Calculated properties

| Crystal | Symmetry | Case | Functional | Computed bandgap [eV] | experiment |
|---|---|---|---|---|---|
| monoclinic HgSe | C2 | - | GW (G0W0@r2SCAN) | 1.24 | HgSe (F-43m): band gap 0.0 eV (zero-gap material) |
| tetragonal LuNbSi | P4/nmm | - | HSE06 | 0.00 | - |
| trigonal MgCd2Se3(10-10) surface | P-3m1 | slab thickness = 10.3 Å | MS2 | 0.65 | - |
| tetragonal Lu2MoO6(101) surface | I-42m | slab thickness = 3.9 Å | HSE06 | 5.06 | - |
| rhombohedral Fe2Sb3 | R-3c | - | HSE06 | 0.00 | - |
| hexagonal Mg4Pt2InAl | P-6m2 | - | HSE06 | 0.00 | - |
| Ba4Mg4PbGe3 | I4mm | - | HSE06 | 0.00 | - |
| rhombohedral Co3Zn(10-10) surface | R-3m | slab thickness = 5.8 Å | HSEsol | 0.00 | - |
| α-UO3 | P-3m1 | (10-10) surface, 19.5 Å film | r2SCAN | 1.96 | UO3 (P-3m1): band gap 2.26 eV (film, UV-vis spectroscopy) |
| HfAuN | - | (010)-oriented film, about 10 Å thick, orientation given in the ordered crystal's axes, with copper in place of the outermost gold | HSE06 | 0.00 | - |
| monoclinic Ba4Sr2Ca3(001) surface | C2/m | slab thickness = 9.9 Å | r2SCAN+SOC | 0.00 | - |
| CeIrSb | Pnma | - | HSE06 | 0.00 | - |
| monoclinic NaVF4(001) surface | P2_1/c | slab thickness = 11.0 Å | HISS | 4.58 | - |
| monoclinic MgMnF4(001) surface | C2/c | slab thickness = 5.5 Å | HISS | 6.19 | - |
| BaAlSiF | P4/nmm | (100) surface, 12.6 Å film | HSE12+SOC | 0.41 | - |
| rhombohedral Na2Li2CaBi2(11-20) surface | R-3m | slab thickness = 12.3 Å | MS0 | 0.66 | - |
| monoclinic BeZn4Te5 | Cm | - | LC-ωPBE | 7.03 | - |
| tetragonal Zr4PtCu(110) surface | P4/mmm | slab thickness = 4.6 Å | optB88-vdW | 0.00 | - |
| orthorhombic Sc4GaN5(010) surface | Immm | slab thickness = 8.9 Å | r2SCAN | 0.97 | - |
| trigonal Li3PrSb2(10-10) surface | P-3m1 | slab thickness = 7.9 Å | PBEsol | 0.00 | - |
| La3ScO6 | R3 | - | HSE06 | 5.58 | - |
| rhombohedral In2Ga2BAs5(11-20) surface | R3m | slab thickness = 4.0 Å | HSE06 | 2.20 | - |
| orthorhombic SrPtZn(010) surface | Pnma | slab thickness = 8.9 Å | HSE03+SOC | 0.00 | - |
| monoclinic WV3Se8 | Cm | nanosheet, thickness 1 layer | LDA | 0.00 | - |
| K2Na2Ag2SbBi | Pm | - | HSE06 | 1.17 | - |
| BaGaAlTe4 | - | (100)-oriented film, about 8 Å thick, orientation given in the ordered crystal's axes, with selenium in place of the outermost tellurium | PBEsol | 2.03 | - |
| rhombohedral Mg3VRh4(10-10) surface | R-3m | slab thickness = 3.7 Å | HSE06 | 0.00 | - |
| orthorhombic Ag2TlAsS4(010) surface | I222 | slab thickness = 16.9 Å | HSE06 | 2.12 | - |
| monoclinic SbS2 | C2/m | - | GW (G0W0@r2SCAN) | 1.43 | - |
| Eu2SeS3 | Imm2 | - | PBEsol | 0.00 | - |
| MoCoNi2 | Cmcm | (001) surface, 8.3 Å film | r2SCAN+rVV10 | 0.00 | - |
| tetragonal RbKMgH4(100) surface | I4mm | slab thickness = 4.1 Å | r2SCAN+rVV10 | 3.29 | - |